WAlN2 in P3m1 / PET-OMAD-S (machine-learned potential) (remark: without LO-TO splitting) / highest optical phonon frequency at Γ 844 1/cm
PbSb2O6 in P-31m, -1% biaxial strain in the (0001) plane / PBEsol / cell volume per atom 14.6 Å3/atom [observed: unstrained PbSb2O6 (P-31m): volume = 14.54 Å³/atom (diffraction)]
rocksaline MgMoN2, (0001)-plane biaxial strain: -2% / PBEsol / εzz (z normal to the (0001) plane) 0.737 %
MgO in Fm-3m / r²SCAN+rVV10 / cell volume per atom 9.2 Å3/atom [observed: volume = 9.35 Å³/atom (300 K, diffraction)]
ordered Cd0.5Hg0.5S in P3m1, pressure: 6 GPa / LDA / cell volume per atom 22.7 Å3/atom
AuGa2 in Fm-3m, +3% equibiaxial strain in (001), other strain components zero / r²SCAN / DOS within ~0.2 eV of EF 0.317 states/eV per atom / mean carrier speed at the Fermi energy 11.41 10⁵ m/s / direction-averaged in-plane stress σip (positive for tension) 4.784 GPa
CrB-type NbB in Cmcm / PET-MAD-S 1.6 (machine-learned potential) / cell volume per atom 11.5 Å3/atom [observed: volume = 11.39 Å³/atom (diffraction)]
rock-salt calcium selenide / HSE06@PBE / computed energy band gap 3.07 eV [observed: band gap = 3.85 eV (NaCl structure, 2 K, indirect, X-Gamma)]
AgPb3 in Pm-3m / PET-OMAD-S (machine-learned potential) / ΔEf 0.12 eV per atom
ScAlN2 in P-4m2, -0.75% biaxial strain in the (100) plane / PET-OMat-S (machine-learned potential) / mean κ_lat (T = 300 K) 90.45 W/(m·K) / lattice thermal conductivity κ⊥ (normal to c) at room temperature 102.8 W/(m·K) / κL,c(300 K) 65.74 W/(m·K) / κl,avg (300 K, no isotope scattering) 90.53 W/(m·K)
LuAuGe in P6_3mc, (0001)-plane biaxial strain: +1.5% / PBEsol / εzz (z normal to the (0001) plane) -1.135 %
rock-salt scandium nitride, (001)-plane biaxial strain: +1.5% / SevenNet-l3i5 (machine-learned potential) / lowest optical-branch frequency at the BZ center (negative for an imaginary mode) 278.7 1/cm